Simulation summary

A15 AuTa3 was studied in PBE, where its volume per atom equals 18.0 A^3/atom. As measured, AuTa3 (Pm-3n) has a volume of 17.78 Å³/atom (diffraction).
sphalerite zinc telluride was studied in PET-OMAD-S (machine-learned potential), where its volume per atom equals 28.0 A^3/atom. In the lab, it shows a volume of 28.22 Å³/atom (diffraction).
Within PBEsol, PbZn2 (space group Fm-3m) is found to have a volume per atom of 23.1 A^3/atom.
GeSi (space group R-3m) was studied in revTPSS, where its volume per atom equals 21.5 A^3/atom.
Within rigid-ion Morse (force field), MgAl2O4 spinel (space group Fd-3m) (-2% uniaxial strain along [001]) is found to have a volume per atom of 9.4 A^3/atom. When unstrained MgAl2O4 (Fd-3m) is measured, the volume is 9.42 Å³/atom (diffraction).
Within PBEsol, C2NbZr (space group P4/mmm) (SL with (m, n) = (1, 1)) is found to have a volume per atom of 11.8 A^3/atom.
antifluorite disodium telluride was studied in PBEsol, where its volume per atom equals 31.6 A^3/atom. In experiments on Na2Te (Fm-3m), the volume is 32.42 Å³/atom (diffraction).
Li2O2Pd (space group Immm) (-0.75% uniaxial deformation along [010]) was studied in LAK, where its volume per atom equals 10.7 A^3/atom. Measurements on unstrained Li2O2Pd (Immm) find a volume of 10.41 Å³/atom (diffraction).
Within PBE, MoRu3 (space group P-6m2) is found to have a volume per atom of 14.2 A^3/atom.
Within MACE-MPA-0 (machine-learned potential), NaRhO2 (space group R-3m) is found to have a volume per atom of 13.7 A^3/atom.
zincblende indium monophosphide (4 GPa) was studied in rSCAN, where its volume per atom equals 24.4 A^3/atom. Experiment gives InP (F-43m) at ambient pressure a volume of 25.03 Å³/atom (diffraction).
Within PET-OMat-S (machine-learned potential), Nb3Ag (space group Pm-3m) is found to have a volume per atom of 18.2 A^3/atom.